DFT results

According to HSE06 fit to orders, orthorhombic O4Ti2V [Fdd2] (transition: Curie) has a mean-field Curie temperature from HSE06 energy mapping of 822 K, a HSE06 Weiss constant from a fit to ordered spin states of -783 K, a magnon bandwidth from HSE06 energy mapping of 322 meV and a spin-wave stiffness constant from a fit to HSE06 energies of magnetic configurations of 1132 meV Å². According to HSE06 fit to orders, ilmenite-type MnNiO3 [R-3] (transition: Curie) has a mean-field Curie temperature from HSE06 energy mapping of 296 K, a HSE06 Weiss constant from a fit to ordered spin states of -225 K, a magnon bandwidth from HSE06 energy mapping of 78 meV and a spin-wave stiffness constant from a fit to HSE06 energies of magnetic configurations of 554 meV Å². According to HSE06 fit to orders, double perovskite In2MnNiO6 (transition: Curie) has a mean-field Curie temperature from HSE06 energy mapping of 110 K, a HSE06 Weiss constant from a fit to ordered spin states of 103 K, a magnon bandwidth from HSE06 energy mapping of 52 meV and a spin-wave stiffness constant from a fit to HSE06 energies of magnetic configurations of 43 meV Å². At the HSE06 fit to orders level, cubic CaCu3Ge4O12 [Im-3] (transition: Curie) shows a mean-field Curie temperature from HSE06 energy mapping of 7 K, a HSE06 Weiss constant from a fit to ordered spin states of 7 K, a magnon bandwidth from HSE06 energy mapping of 5 meV and a spin-wave stiffness constant from a fit to HSE06 energies of magnetic configurations of 13 meV Å². In experiments on it, the Curie-Weiss temperature is 14.2 K (by a Curie–Weiss fit, on a polycrystal).